Au1 Cu1 Ta1 Zn1 (space group No. 216) by HSE06 hybrid DFT → calculated VBM–CBM gap 0.00 eV
NbZn2Al (space group P4/mmm) by rMS-RPBEl → calculated VBM–CBM gap 0.00 eV
Ba1 Mn1 O6 W1 (space group No. 149), uniaxially strained by -1% along [11-20] by PBEsol+DMFT → calculated VBM–CBM gap 2.16 eV
BSe (space group R-3m) by DD-r2SCANH → calculated VBM–CBM gap 2.85 eV
Cd1 Ni1 Pb1 Pt1 (space group No. 216) by LAK → calculated VBM–CBM gap 0.00 eV
Ba1 N1 O2 Ta1 (space group No. 99) by MS0 → calculated VBM–CBM gap 1.87 eV; vs experiment: Ba1 N1 O2 Ta1 (perovskite, Pm-3m): optical gap = 1.9 eV (powder, 298 K, diffuse reflectance onset)
Ag1 Al2 Ba1 Si1 (space group No. 44) by HSE06 hybrid DFT → calculated VBM–CBM gap 0.00 eV
Cd6SeSTe4 (space group C2) by HSE06 hybrid DFT → calculated VBM–CBM gap 0.70 eV
NaAgLiRhH6 (space group F-43m) by GGA-PBEsol → calculated VBM–CBM gap 2.47 eV
Ag2Ga2STe3 (space group C2), at 3 GPa by HISS+SOC → calculated VBM–CBM gap 1.87 eV
HfZrCS (space group P63mc) by HSE06 hybrid DFT → calculated VBM–CBM gap 0.00 eV
C5 Si2 Ti1 V2 (space group No. 156) by r2SCAN+SOC → calculated VBM–CBM gap 0.00 eV
C4 Hf2 Ta1 W1 (space group No. 65) by HSE12s+SOC → calculated VBM–CBM gap 0.00 eV
As1 Br1 O1 (space group No. 129), same cell size and shape as SbOBr by HSE06+D3(BJ) → calculated VBM–CBM gap 1.68 eV
Bi2 Ca1 O6 Sr1 (space group No. 146), -2.25% biaxial strain parallel to (10-10), zero out-of-plane strain by revPBE0 → calculated VBM–CBM gap 4.24 eV
Ga1 In1 O4 Zn1 (space group No. 160), -4.5% uniaxial deformation along [11-20], cell otherwise fixed by LC-ωPBE → calculated VBM–CBM gap 8.61 eV; vs experiment: unstrained Ga1 In1 O4 Zn1 (R-3m): band gap = 3.27 eV (powder, optical gap)
Al2 Bi1 La1 O6 (space group No. 107) by evGW@r2SCAN → calculated VBM–CBM gap 5.05 eV
Al3 As2 Ga2 P3 (space group No. 160), under biaxial strain of -0.5% in the (0001) plane by HSE06 hybrid DFT → calculated VBM–CBM gap 1.87 eV
Cu1 Ru3 V2 (space group No. 123) by HSE06 hybrid DFT → calculated VBM–CBM gap 0.00 eV
Mg1 O3 Zn2 (space group No. 156), under biaxial strain of +1% in the (0001) plane by rSCAN → calculated VBM–CBM gap 1.78 eV; vs experiment: Mg1 O3 Zn2 (alloy, P63mc): band gap = 3.99 eV (film, optical transmission)
Al3 As1 B1 P3 (space group No. 25) by r2SCAN+D3(BJ) → calculated VBM–CBM gap 0.87 eV
epsilon-Ag3Sn, under biaxial strain of +2% in the (001) plane by r2SCAN meta-GGA → calculated VBM–CBM gap 0.00 eV; vs experiment: unstrained Ag3Sn (Pmmn): band gap = 0 eV (a metal, no gap)
Cu6 In2 N1 (space group No. 225) by HISS → calculated VBM–CBM gap 0.00 eV
LuMgNO (space group P4/mmm), on the lattice of LuFeNO by vdW-DF2 → calculated VBM–CBM gap 1.08 eV